Computed values

Within GW (G0W0 from LDA), MoWS3Se (P3m1) (remark: doubtful) is found to have a calculated band gap of 1.14 eV. CdI2-type SnSe2 (+0.75% strain applied along the [11-20] axis) was studied in HSE06, where its calculated band gap equals 0.79 eV. Experiment gives unstrained SnSe2 (P-3m1) a band gap of 1.05 eV (approximate value). tau-MnAl (P4/mmm) was studied in LDA (VWN), where its calculated band gap equals 0.00 eV. Mn3IrP (P-4m2) was studied in PBEsol, where its calculated band gap equals 0.00 eV. AlB2N3 (Fmm2) (under an applied pressure of 2 GPa) was studied in LDA, where its calculated band gap equals 2.26 eV. GeSi5N8 (I-4) (+1.6% (001) biaxial strain, out-of-plane dimension fixed) was studied in PBE+D3, where its calculated band gap equals 3.39 eV. Li2PbPBi (P4mm) was studied in vdW-DF-cx, where its calculated band gap equals 0.00 eV. YN (Fm-3m) (at the lattice parameters of ScN) was studied in r²SCAN (remark: doubtful: so small a gap may close between the k-points), where its calculated band gap equals 0.02 eV. Within PBEsol, Zn4CdO5 (Cm) (-1.6% (001) biaxial strain) is found to have a calculated band gap of 0.22 eV. Within PBE, Nb3TaC4 (C2/m) (under an applied pressure of 3 GPa) is found to have a calculated band gap of 0.00 eV. GaInS3 (Cm) (+1.5% (010) biaxial strain) was studied in r2SCAN+D4, where its calculated band gap equals 1.39 eV. Experiment gives unstrained GaInS3 (P61) a band gap of 2.73 eV (imaging spectroscopic ellipsometry). PtHfSi4 (Amm2) (at the lattice parameters of TiPtSi4) was studied in PBE, where its calculated band gap equals 0.00 eV. alpha-Si3N4 (+0.8% (11-20) biaxial strain) was studied in HSE06@PBE, where its calculated band gap equals 6.11 eV. As measured, unstrained Si3N4 (P31c) has an optical gap of 5.6 eV (powder, diffuse reflectance edge). MoHf3Si4 (Pm) was studied in r²SCAN, where its calculated band gap equals 0.00 eV. Within PBE+D3(BJ), MoWSe4 (P-6m2) is found to have a calculated band gap of 0.77 eV. When Mo0.5W0.5Se2 (monolayer, P63/mmc) is measured, the optical gap is 1.65 eV (monolayer, 12 K, photoluminescence). Within PBEsol, In3NPAs (P3m1) (+0.75% uniaxial strain along [0001]) is found to have a calculated band gap of 0.00 eV. Within PBEsol, MnFeCo2Ni4 (Pmm2) (+2% uniaxial strain along [100], other dimensions held) is found to have a calculated band gap of 0.00 eV. Within HSE06, a sheet of VReS4 (+1% biaxial strain in its plane) is found to have a calculated band gap of 1.46 eV. Mo3NbS8 (P-6m2) (+1.5% strain applied along the [0001] axis) was studied in GFN1-xTB (tight binding) (remark: doubtful: it relaxed to a cell whose proportions differ from the given one's by over 8%), where its calculated band gap equals 0.00 eV. Within HSE06@PBE, BaNCTeCl (P2_1/m) (+2.4% (100) biaxial strain, out-of-plane dimension fixed) is found to have a calculated band gap of 3.68 eV. Within GW (G0W0 from PBE), AlB5N6 (P3m1) is found to have a calculated band gap of 4.74 eV. β-cristobalite SiO2 (Fd-3m) (-1.2% strain applied along the [111] axis) was studied in mBJ, where its calculated band gap equals 8.95 eV. Experimentally, unstrained SiO2 (amorphous, fused silica) has a band gap of 9.0 eV (298 K). A15 Nb3Si (Pm-3n) (at 6 GPa) was studied in PW91, where its calculated band gap equals 0.00 eV. As measured, Nb3Si (Pm-3n) at ambient pressure has a band gap of 0 eV (a metal, no gap). Within r2SCAN+SOC, Ga2InNSb2 (P3m1) is found to have a calculated band gap of 0.00 eV. NiPdSi2 (P2_1/m) (+0.75% (001) biaxial strain) was studied in LDA, where its calculated band gap equals 0.00 eV. Within LDA, PbSiN2 (R3m) is found to have a calculated band gap of 1.06 eV. Within PBE+D3(BJ), Ga2NP (P-4m2) is found to have a calculated band gap of 0.00 eV. Sn2Cs2Cl3Br3 (Pmm2) (+2.4% (001) biaxial strain, out-of-plane dimension fixed) was studied in PBEsol, where its calculated band gap equals 0.74 eV. As measured, unstrained CsSnCl1.5Br1.5 (alloy, Pm-3m) has a band gap of 2.26 eV (diffuse reflectance). Within PBE, SnSi3O8 (C2) (-1.5% (001) biaxial strain) is found to have a calculated band gap of 3.62 eV. Ge3Sn3N8 (Pm) was studied in HSE06, where its calculated band gap equals 2.26 eV. Within LDA, AlGaCO (P3m1) (+2.4% strain applied along the [0001] axis) is found to have a calculated band gap of 0.00 eV. ScN (P-6m2) was studied in r²SCAN, where its calculated band gap equals 0.23 eV. Measurements on ScN (Fm-3m) find a band gap of 0.9 eV.